Zr3Ti3Zn2Si (P-62m, no. 189) / DFT (LDA) / volume 17.1 Å³/atom
Ta4ZnC2S (P-6m2) / SevenNet-0 (machine-learned potential) / elastic constant C44 48.73 GPa / Poisson's ratio (Hill average) 0.363 / longitudinal speed of sound in a polycrystal 4.406 km/s / transverse speed of sound in a polycrystal 2.041 km/s / elastic Debye temperature 282.0 K
GeSc2Te4 (R-3m, no. 166) / r²SCAN+rVV10 / theoretical band gap 0.84 eV
Pb4SSe2Te (R3m), +3% biaxial strain in the (11-20) plane, other dimensions held / DFT-r2SCAN / energy relative to the unstrained cell 13.13 meV/atom / mean in-plane stress, positive in tension 2.082 GPa
RbLiCu2Br4 (I222, no. 23) / DFT (LDA) / mean electron effective mass 0.49 m_e
ZnAlBO4 (I-4), +0.8% biaxial strain in the (001) plane / DFT-r2SCAN / volume 10.2 Å³/atom
Nb3AsN (Pm-3m) / rMS-RPBEl / formation energy -0.45 eV/atom
hexagonal InGaO3, ε_biax = -0.8% in the (11-20) plane / optPBE-vdW / energy relative to the unstrained cell 1.308 meV/atom / mean in-plane stress, positive in tension -1.962 GPa
Cd3Be3Se5Te (P3m1) / PET-MAD-S 1.6 (machine-learned potential) / shear modulus (Hill average) 22.73 GPa / Young's modulus (Hill average) 59.76 GPa / elastic constant C11 78.46 GPa / elastic constant C12 37.14 GPa / elastic constant C13 33.17 GPa / elastic constant C33 127.9 GPa
LiNbO3-type ZnSnO3 (R3c, no. 161), ε_biax = +3% in the (11-20) plane / PET-OMAD-S+D3(BJ) (machine-learned potential) / energy relative to the unstrained cell 16.35 meV/atom / mean in-plane stress, positive in tension 7.523 GPa
CsKH2I4 (I422, no. 97), at 1.5 GPa / HSE06+BSE / binding energy of the lowest direct exciton 0.694 eV / energy of the lowest bright exciton 4.057 eV / refractive index at 589 nm with excitons 2.192
Li2ScGaTe4 (I-4, no. 82) / r²SCAN+D3(BJ)-ATM / static dielectric constant 8.7
Cs2CaCd2Te4 (C2/m, no. 12) / r²SCAN+D3(BJ)-ATM (remark: without LO-TO splitting) / highest zone-center phonon frequency 193 cm-1
B3AlAsSb3 (R3m, no. 160) / HSEsol / theoretical band gap 0.00 eV
Sn3Si7 (I-4m2, no. 119), ε_biax = -1.5% in the (001) plane / DFT-r2SCAN / lattice constant a 4.000 Å / lattice constant c 29.48 Å / density 3.892 g/cm³ / mean distance to the nearest neighbour 2.455 Å / shortest distance from Si to its first shell of neighbours 2.387 Å / longest distance from Si to its first shell of neighbours 2.549 Å
Sr2GaBiO6 (C2/m, no. 12) / DFT-PBEsol / shear modulus (Hill average) 47.45 GPa / Young's modulus (Hill average) 127.7 GPa / Poisson's ratio (Hill average) 0.346 / longitudinal speed of sound in a polycrystal 5.353 km/s / transverse speed of sound in a polycrystal 2.599 km/s
In3P2Sb (I-4m2, no. 119), at 3 GPa / BLYP (remark: doubtful: the gap is so narrow that the bands may be crossed or inverted) / theoretical smallest direct gap 0.035 eV
SrB2C2 (P4/mbm, no. 127) / MACE-MPA-0 (machine-learned potential) (remark: without LO-TO splitting) / highest zone-center phonon frequency 1247 cm-1
Ca4ZnO5 (I4, no. 79) / AK13 / theoretical smallest direct gap 4.581 eV
PtZn2Ga (P6_3/mmc, no. 194) / BEEF-vdW / formation energy -0.37 eV/atom
anti-CdI2-type Ti2O, +1% axial strain in the [1-100] direction / SevenNet-l3i5 (machine-learned potential) / volume 12.4 Å³/atom
In2S2BrI (Cm, no. 8) / r²SCAN+D3(BJ) / volume 30.5 Å³/atom
bismuthinite (Bi2S3) (Pnma, no. 62) / MACE-MPA-0+D3(BJ) (machine-learned potential) / volume 24.4 Å³/atom; vs experiment: volume 25.11 Å³/atom (diffraction)
LuTiSi (P4/nmm, no. 129) / DFT (LDA) / density of states within about 0.2 eV of the Fermi level 0.915 states/eV per atom